Simulation summary

At the PBEsol+SOC level, LiInSe2 (P-4m2) (at the lattice parameters of LiGaSe2) shows a calculated VBM–CBM gap of 1.29 eV. When unstrained LiInSe2 (Pna21) is measured, the band gap is 2.83 eV (298 K).

According to DFT (PBEsol), Hg2Zn3S2Te3 (R3m) (+1% (10-10) biaxial strain, out-of-plane dimension fixed) (remark: without LO-TO splitting) has a top zone-centre optical mode of 305 1/cm.

At the MACE-MPA-0 (machine-learned potential) level, CsNaCdO2 (C2/m) shows a lowest ω_opt(Γ) (< 0 if imaginary) of 16.52 1/cm.

According to PET-OMat-S (machine-learned potential), TiSiC2 (R3m) (P = 6 GPa) has an atomic volume of 11.5 Å³/atom.

At the r2SCAN+rVV10 level, HfPbO4 (Pmmm) shows a calculated VBM–CBM gap of 0.76 eV.

At the DFT (PBEsol) level, RbLaS2 (R3m) shows an atomic volume of 29.9 Å³/atom. Experiment gives RbLaS2 (R-3m) a volume of 30.54 Å³/atom (293 K, diffraction).

According to PET-MAD-S 1.6 (machine-learned potential), CdZn3S3Te (P3m1) (+1.5% [1-100] uniaxial strain, lateral dimensions fixed) has a lowest ω_opt(Γ) (< 0 if imaginary) of 41.35 1/cm.

At the PET-OMat-S (machine-learned potential) level, Fe3Ga2Al (P4/mmm) shows a formation energy of -0.14 eV/atom.

At the HSE06+D3 level, ε-InSe (P-6m2) (+1.5% uniaxial strain along [11-20]) shows an atomic volume of 30.3 Å³/atom.

According to r2SCAN+D3(BJ), CuTe2 (Pnnm) has an atomic volume of 24.4 Å³/atom.

According to DFT (r2SCAN), ordered Mg0.5Zn0.5O (P4/nmm) (P = 2 GPa) has a ΔV/V0 of -1.067 %.

At the DFT (PBEsol) level, RbH2I (Pmmn) (at the lattice parameters of CsH2I) shows a lowest ω_opt(Γ) (< 0 if imaginary) of -118.5 1/cm, a one-third of the trace of the high-frequency dielectric tensor of 2.707 and an orientationally averaged refractive index in the long-wavelength limit of 1.645.

At the BEEF-vdW level, La2Ni2Sn (Immm) shows an atomic volume of 22.9 Å³/atom.

At the AM05 level, ordered InTe0.5S0.5 (Pmn21) (remark: doubtful: it includes the strain energy of another functional's geometry) shows an enthalpy of mixing ΔH_mix from the Pnnm end members InS and InTe of 31.93 meV atom⁻¹.

According to hybrid DFT (HSE06), Rb2BaSn2Te4 (C2/m) has a formation energy of -0.99 eV/atom.

According to DFT (PBEsol), ordered Ga0.5Al0.5N (P4/mmm) (+1.5% uniaxial deformation along [100]) has a lowest ω_opt(Γ) (< 0 if imaginary) of 214.0 1/cm, a one-third of the trace of the high-frequency dielectric tensor of 6.574, an orientation-averaged phonon thermal conductivity at 300 K of 20.93 W m⁻¹ K⁻¹, an in-plane (⊥ c) lattice thermal conductivity at 300 K of 21.70 W m⁻¹ K⁻¹, a κL along the c axis at 300 K of 19.39 W m⁻¹ K⁻¹ and a directionally averaged lattice thermal conductivity at 300 K without isotope scattering of 21.04 W m⁻¹ K⁻¹. Experiment gives Ga0.5Al0.5N (alloy, P63mc) an electronic permittivity of 4.4 (film, in the basal plane, infrared ellipsometry).

At the HSE12s level, SrRh2As2 (P3221) (on the lattice of SrRh2P2) shows a calculated direct band gap of 0.636 eV.

According to r2SCAN+SOC, Li2AgSn (F-43m) has a D(E) averaged from about 0.2 eV below to about 0.2 eV above EF of 0.260 states/eV per atom, an average band velocity magnitude at EF of 10.13 10⁵ m/s, an isotropically averaged Drude plasma energy of 6.460 eV and a ρ × λ (directional average) of 12.38 10⁻¹⁶ Ω m².

According to DFT (PBEsol), KGeP (P3m1) has a ΘD (elastic) of 308.5 K.

According to DFT (r2SCAN), In2Ga4NP4As (P1) (-1% isotropic strain within the (100) plane) has an atomic volume of 20.3 Å³/atom.

According to MS-PBEl, Mo4C3Si (Pmm2) has a D(E) averaged from about 0.2 eV below to about 0.2 eV above EF of 0.339 states/eV per atom.

According to DFT (r2SCAN), Ba3Lu4O9 (R3) (+0.75% uniaxial deformation along [1-100]) has an a-axis length of 6.029 Å, a c of 24.84 Å, a ρ_calc of 8.045 g/cm3, a mean nearest-neighbour (NN) spacing of 2.272 Å, a shortest Ba–X distance (X in the first shell) of 2.690 Å and a longest Ba–neighbour distance in the first coordination sphere of 2.765 Å. Experimentally, unstrained Ba3Lu4O9 (R3) has a = 6.03, c = 24.753 Å.

According to DFT (LDA), MgAg2Al2 (C2/m) (+2.4% isotropic strain within the (001) plane) has an atomic volume of 16.8 Å³/atom.

According to mBEEF, RbScC2S6 (R-3) (remark: doubtful) has a hole conductivity effective mass (directional harmonic mean) of 1.353 mₑ.